formula  symmetry  case  functional  remark  result  experiment
Sn4S5Se3  P3m1  +3% biaxial strain in the (0001) plane  HSE03  doubtful: the step to a band edge, which was taken from another method's bands, may not hold here  theoretical band gap 1.0 eV  unstrained SnS1.25Se0.75 (alloy, P-3m1): optical gap 1.71 eV (300 K, piezoreflectance)
VOCl  -  2D sheet, -2% equibiaxial in-plane strain  vdW-DF-C09  -  work function φ 5.2 eV  -
Mg₂Cu₃Zn intermetallic  R3̄m, rhombohedral  -  MACE-MPA-0 (machine-learned potential)  -  volume 15 Å³/atom  -
Ag₅InSn₂ intermetallic  Pmm2, orthorhombic  under 4 GPa  PBE  -  distance from indium to the furthest atom in its first coordination sphere 3.173 Å; ΔV/V -5.109 %  -